First-principles data

formula & space group & system & functional & theoretical Eg (direct) [eV] & experimental value \\
\hline
ScInN2 & C2/m & +1.6% biaxial strain in the (001) plane & r²SCAN+rVV10 & 1.518 & - \\
LaCuOSe & P4/nmm & +2% biaxial strain in the (110) plane & HSE06 & 2.592 & unstrained LaCuOSe (ZrCuSiAs type, P4/nmm): band gap = 2.8 eV \\
BaSrTi2O6 (barium strontium titanium oxide) & No. 99 & (001) in-plane biaxial strain of +1.5% & PBE0 & 4.225 & BaSrTi2O6 (alloy, Pm-3m): smallest direct gap = 3.96 eV (film, optical transmittance) \\
Ag3 Br2 Cl2 Na1 & No. 166 & at p = 1 GPa & r²SCAN & 1.828 & - \\